formula & space group & case & functional & remark & bulk modulus [GPa] & measured \\
\hline
CaAl$_{2}$HfO$_{6}$ & P4/mmm & - & MACE-MPA-0 (machine-learned potential) & - & 190 & - \\
Hg$_{5}$STe$_{4}$ & R3m & - & SevenNet-l3i5 (machine-learned potential) & - & 35 & - \\
In$_{3}$P$_{2}$As & P3m1 & - & r²SCAN+rVV10 & - & 68 & - \\
Bi1 I6 Li2 Rb1 & Fm-3m & - & SevenNet-0 (machine-learned potential) & - & 21 & - \\
CoPtCu$_{2}$ & Pmmm & - & EAM (force field) & - & 171 & - \\
SnSiC$_{2}$ & P6$_{3}$mc & - & PET-OMat-S+D3(BJ) (machine-learned potential) & - & 163 & - \\
FePtCo$_{6}$ & P4/mmm & - & EAM (force field) & - & 175 & - \\
La3Os4Fe4B6 & Fmm2 & - & SevenNet-0 (machine-learned potential) & - & 200 & - \\
WC-type ZrS & P-6m2 & - & DFT (PBEsol) & - & 154 & - \\
beta-Si$_{3}$N$_{4}$ & - & initial space group P63/m & DFT (LDA) & - & 247 & bulk modulus = 234 GPa (β, ceramic, hot-pressed, textured) \\
Cu3In2GaO6 & P-3m1 & - & PBEsol+U & - & 134 & - \\
GeZrN2 & P4/mmm & - & PET-OMat-S (machine-learned potential) & - & 179 & - \\
FeCoPt$_{2}$ & Fm$\bar{3}$m & - & EAM (force field) & not the ground state & 240 & - \\
Be$_{3}$Zn$_{3}$SSe$_{5}$ & P3m1 & - & PET-OMAD-S (machine-learned potential) & - & 71 & - \\
Zn$_{2}$PCl & P3m1 & - & PET-OMAD-S+D3(BJ) (machine-learned potential) & - & 46 & - \\
zinc-blende AlP & F$\bar{4}$3m & - & GFN1-xTB (tight binding) & - & 69 & bulk modulus = 95 GPa \\
Cu & Fm-3m & - & GFN1-xTB (tight binding) & - & 72 & bulk modulus = 140 GPa (fcc) \\
Hg$_{3}$Sb & Pmm2 & using the Ag$_{3}$Sb cell parameters & DFT (PBEsol) & - & 151 & - \\
Ge$_{5}$Si$_{7}$ & Cm & - & Tersoff (force field) & - & 88 & - \\
Sn3ZnO4 & Fmm2 & - & SevenNet-0+D3(BJ) (machine-learned potential) & doubtful: it relaxed to a cell whose proportions differ from the given one's by over 8% & 22 & - \\
NbTiSi2 & Pmmm & - & DFT (PBE) & - & 147 & - \\
HfVO4 & P21/c & - & MACE-MPA-0 (machine-learned potential) & - & 217 & - \\
SnC$_{8}$Si & Cm & - & GFN1-xTB (tight binding) & - & 324 & - \\
TiMoNi$_{2}$Si$_{2}$ & Pmc2$_{1}$ & - & SevenNet-0 (machine-learned potential) & - & 188 & - \\
AuCuSn$_{2}$ & P$\bar{3}$m1 & - & DFT (PBE) & - & 76 & - \\
Pt3NiSi4 & Pm & - & PET-OMat-S (machine-learned potential) & - & 170 & - \\
Y6SiC2Pb & P4/mmm & - & PET-OMAD-S (machine-learned potential) & - & 80 & - \\
Ag & - & - & DFT (LDA) & - & 139 & bulk modulus = 100.7 GPa (298 K, isothermal) \\
HfZrGe$_{2}$O$_{8}$ & I$\bar{4}$m2 & - & MACE-MPA-0 (machine-learned potential) & - & 194 & - \\
L12 Pd$_{3}$Fe & - & - & SevenNet-0 (machine-learned potential) & - & 160 & bulk modulus = 183 GPa (atomically ordered cubic (Cu3Au type), high-pressure powder neutron diffraction) \\
B2 MgAg & Pm$\bar{3}$m & - & AM05 & - & 71 & bulk modulus = 67.6 GPa (beta', single crystal, 150 K, from single-crystal elastic constants) \\
Ge$_{3}$C & Cm & - & PET-OMAD-S (machine-learned potential) & - & 101 & - \\